GeSe (Cmcm, no. 63) / LDA / calculated smallest direct gap 0.619 eV; vs observed: GeSe (Pnma): smallest direct gap 1.15 eV (single crystal, room-temperature absorption)
PbZnSSe (P3m1, no. 156) / HSE03 / calculated smallest direct gap 1.900 eV
rock-salt AgCl, +1.5% isotropic strain within the (110) plane / GFN1-xTB (tight binding) / calculated smallest direct gap 3.113 eV; vs observed: unstrained AgCl (Fm-3m): smallest direct gap 5.15 eV (single crystal, direct transition at zone centre)
GeSi2 (P3m1) / r²SCANh / calculated smallest direct gap 2.015 eV
SnK$_{4}$S$_{4}$ (P$\bar{4}$3m, no. 215), +1.5% equibiaxial strain in (001), other strain components zero / PBE0@PBE / calculated smallest direct gap 3.547 eV
Pb2TiSnO6 (Pmm2), at 8 GPa / GW (G0W0 from PBEsol) / calculated smallest direct gap 3.979 eV
MoSe$_{2}$ (R3m, no. 160), using the MoS$_{2}$ cell parameters / rVV10 / calculated smallest direct gap 1.451 eV; vs observed: unstrained MoSe2 (2H, P63/mmc): smallest direct gap 1.69 eV (single crystal, 77 K, A exciton series limit, E perpendicular to c, exciton absorption series)
ScGaLu$_{2}$O$_{6}$ (P$\bar{6}$m2, no. 187) / MS2 / calculated smallest direct gap 3.314 eV
PbO (Pmn2$_{1}$, no. 31), using the SnO cell parameters / rev-vdW-DF2 / calculated smallest direct gap 1.775 eV; vs observed: unstrained PbO (P4/nmm): smallest direct gap 2.84 eV (300 K, optical absorption)
La$_{2}$Na$_{2}$Si$_{3}$O$_{10}$ (I4/mmm, no. 139), -2.4% equibiaxial strain in (001), other strain components zero / r²SCAN+D3(BJ) / calculated smallest direct gap 4.067 eV
LaYO3 (P3m1) / HSE06 / calculated smallest direct gap 6.008 eV
Ge$_{3}$SiO$_{8}$ (R$\bar{3}$, no. 148), +2.4% isotropic strain within the (0001) plane / GW (G0W0 from PBEsol) / calculated smallest direct gap 2.627 eV
Mo2S2SeTe (P3m1), -1.5% biaxial strain in the (0001) plane / GW (G0W0 from LDA) (remark: doubtful) / calculated smallest direct gap 1.560 eV
Tl2TeCl6 (Fm-3m), +1.5% biaxial strain in the (001) plane / PW91 / calculated smallest direct gap 2.455 eV
In4Al2P3Sb3 (Cm) / HSE06+D4 / calculated smallest direct gap 0.811 eV
AlB$_{3}$As$_{4}$ (Pmm2, no. 25) / rev-vdW-DF2 / calculated smallest direct gap 0.986 eV